crystal	symmetry	method	volume [Å³ per atom]	experiment
Mo9Ni7P6	No. 2	r2SCAN	13	-
K3Mg2ZnF9	No. 164	r2SCAN	13	-
Ta3Al2C	No. 213	r2SCAN	15	-
NiPt8Al2	No. 12	r2SCAN	15	-
Ca5PbTe6	C2/m	r2SCAN+rVV10	32	-
Li2CaOsO6	No. 14	r2SCAN	11	-
KCaPdF6	No. 74	r2SCAN	16	-
Ti3Ni7P4	No. 12	r2SCAN	12	-
La6NiZn5	No. 71	r2SCAN	26	-
La5Ru2Zn	No. 140	r2SCAN	28	-
CsKHg2Sb2	P-3m1	r2SCAN+rVV10	36	-
Ag4Te2Se	No. 12	r2SCAN	24	-
Bi6Ti3WO18	No. 1	r2SCAN	13	-
K3Na2ReO6	C2/m	r2SCAN	14	-
SrPt2Sn2	No. 129	r2SCAN	23	-
LaNi5Zn7	No. 44	r2SCAN	14	-
AgCuP2O6	C2/c	r2SCAN	13	-
CoBr3	C2/m	r2SCAN+U+rVV10	26	-
Rh4SnAs3	Pm	r2SCAN	16	-
Pd6Pt2Sb	No. 71	r2SCAN	16	-
Sc2MoB6	P6/mmm	r2SCAN	9	-
C7H13N3	No. 2	r2SCAN+rVV10	8	volume = 8.21 Å³/atom (213 K, diffraction)
SrSn3Cl8	No. 221	r2SCAN+rVV10	27	-
AuZn7	No. 225	r2SCAN	15	-